DFT results

Pt (I4/mmm) by PET-OMat-S (machine-learned potential) -> volume 15.8 Å³ per atom; vs measured: Pt (Fm-3m): volume = 15.09 Å³/atom (diffraction)
CdRh5 (P4/mmm) by GGA-PBEsol -> bulk modulus 236 GPa
CoFeTaSi (F-43m) by TM -> density of states within about 0.4 eV of the Fermi level 0.263 states/eV per atom, spin polarisation near the Fermi level 91.26 %, largest spin moment on one atom 1.122 μB
La6AsP2Sb3 (C2/m) by HSE -> density of states within about 0.4 eV of the Fermi level 0.100 states/eV per atom, energy of mixing from La2AsSb and La2PSb in the R-3m structure 1.097 meV/atom
IrRu2 (P-6m2) by PET-OMat-S (machine-learned potential) -> lowest optical phonon at the zone centre (negative if imaginary) 75.31 cm⁻¹
Al2S3 (C2/m), (001) biaxial strain, ε = -3% by vdW-DF (remark: without LO-TO splitting) -> highest zone-center phonon 545 cm⁻¹
rutile VO2 (P42/mnm) by PBEsol+DMFT -> largest lasting moment of a d shell in the paramagnet 0.648 μB, largest instantaneous moment of a d shell 1.573 μB, mass enhancement of the quasiparticles 2.022
ScSbSe (I4/mmm) by GGA-PBEsol -> shear modulus (Hill average) 37.08 GPa, Young's modulus (Hill average) 95.86 GPa, elastic constant C11 136.6 GPa, elastic constant C12 84.24 GPa, elastic constant C13 25.97 GPa, elastic constant C33 151.8 GPa
Ga2Se2S3 (C2/m) by rVV10 (remark: doubtful: the cell and its end members may not have kept one structure) -> energy of mixing from Ga2Se5 and Ga2S5 in the C2/m structure -4.648 meV/atom
ZnAu2Pd2 (I4/mmm) by r2SCAN-L -> density of states within about 0.2 eV of the Fermi level 0.264 states/eV per atom
PtSnHfSe6 (R3), (0001) biaxial strain, ε = +2.4% by HSE06+D3(BJ) (remark: without LO-TO splitting) -> highest zone-center phonon 232 cm⁻¹
YLiS2 (I41/amd) by r²SCAN -> lattice constant a 5.430 Å, lattice constant c 11.18 Å, density 3.222 g/cm³, mean distance to the nearest neighbour 2.716 Å, shortest distance from Li to its first shell of neighbours 2.716 Å, longest distance from Li to its first shell of neighbours 2.867 Å